{"formula": "Ta3Ti", "sg": "Cmcm", "xc": "MS1", "DOS within ~0.2 eV of EF [states/eV per atom]": 1.586}
{"formula": "MgTaCo2", "sg": "P4/mmm", "case": "+1.6% biaxial strain in the (001) plane, other dimensions held", "xc": "LDA", "DOS within ~0.2 eV of EF [states/eV per atom]": 0.927, "mean Fermi velocity ⟨vF⟩ [10⁵ m/s]": 2.501, "spin polarization near the Fermi level [%]": 10.15, "largest on-site spin moment [μ_B]": 0.204}
{"formula": "MnBaGe", "sg": "P4/nmm", "case": "-1% equibiaxial strain in (100)", "xc": "r²SCAN", "DOS within ~0.2 eV of EF [states/eV per atom]": 0.557, "spin polarization near the Fermi level [%]": 4.17, "largest on-site spin moment [μ_B]": 4.144, "elastic strain energy [meV/atom]": 0.993, "⟨σ∥⟩ (tension positive) [GPa]": -0.541, "expt.": "unstrained MnBaGe (P4/nmm): ordered moment = 3.7 μB (powder, for Mn, neutron diffraction)"}
{"formula": "Al2InZn2", "sg": "I4/mmm", "xc": "vdW-DF-cx", "DOS within ~0.2 eV of EF [states/eV per atom]": 0.273}
{"formula": "La2CaGeN", "sg": "P4/mmm", "xc": "PBEsol", "DOS within ~0.2 eV of EF [states/eV per atom]": 0.460, "Hill shear modulus [GPa]": 46.62, "E_VRH [GPa]": 115.6, "elastic tensor component C11 [GPa]": 162.1, "elastic tensor component C12 [GPa]": 34.91, "elastic tensor component C13 [GPa]": 35.51}
{"formula": "GaRh2Mn", "sg": "Fm-3m", "case": "uniaxial strain ∥ [001]: +1.5%", "xc": "HSEsol", "DOS within ~0.2 eV of EF [states/eV per atom]": 0.278, "spin polarization near the Fermi level [%]": 11.76, "largest on-site spin moment [μ_B]": 4.166, "elastic strain energy [meV/atom]": 1.871, "uniaxial stress (tension positive) [GPa]": 2.972}
{"formula": "Al4PdNiRu4", "sg": "Amm2", "case": "-1.5% [001] uniaxial strain, lateral dimensions fixed", "xc": "PBEsol", "DOS within ~0.2 eV of EF [states/eV per atom]": 1.060, "elastic strain energy [meV/atom]": 2.513, "uniaxial stress (tension positive) [GPa]": -4.303}
{"formula": "AuLa2O2", "sg": "I4/mmm", "case": "same cell size and shape as Y2AuO2", "xc": "OFR2", "DOS within ~0.2 eV of EF [states/eV per atom]": 0.329}
{"formula": "CoPt3", "sg": "I4/mmm", "xc": "HSE06", "DOS within ~0.2 eV of EF [states/eV per atom]": 0.701, "spin polarization near the Fermi level [%]": -48.55, "largest on-site spin moment [μ_B]": 2.446, "expt.": "CoPt3 (Cu3Au type, Pm-3m): ordered moment = 1.64 μB (for Co, atomically ordered)"}
{"formula": "V3W5", "sg": "Im-3m", "case": "+1.5% biaxial strain in the (110) plane", "xc": "r²SCAN", "DOS within ~0.2 eV of EF [states/eV per atom]": 0.573, "elastic strain energy [meV/atom]": 8.690, "⟨σ∥⟩ (tension positive) [GPa]": 5.833}
{"formula": "AuCuRhSc", "sg": "Pmmm", "case": "same cell size and shape as ScRhPtAu", "xc": "HSEsol", "DOS within ~0.2 eV of EF [states/eV per atom]": 0.151, "mean Fermi velocity ⟨vF⟩ [10⁵ m/s]": 7.083}
{"formula": "AlGaAg2Sr", "sg": "Imm2", "xc": "r²SCAN", "DOS within ~0.2 eV of EF [states/eV per atom]": 0.362, "directionally averaged bare plasma frequency [eV]": 5.105, "direction-averaged ρλ [10⁻¹⁶ Ω m²]": 16.35}